{"compound": "MgCuP", "space_group": "Pnma", "method": "PBE", "volume per atom [Å^3/atom]": 15.0}
{"compound": "InAl3NAs3", "space_group": "Cm", "system": "+3% biaxial strain in the (001) plane", "method": "CHGNet 0.3.0 (machine-learned potential)", "volume per atom [Å^3/atom]": 21.5}
{"compound": "Hg2SeTe", "space_group": "R3m", "method": "RPBE", "volume per atom [Å^3/atom]": 35.3}
{"compound": "auricupride (AuCu3)", "method": "PBE", "volume per atom [Å^3/atom]": 13.5, "expt.": "volume = 13.08 Å³/atom (diffraction)"}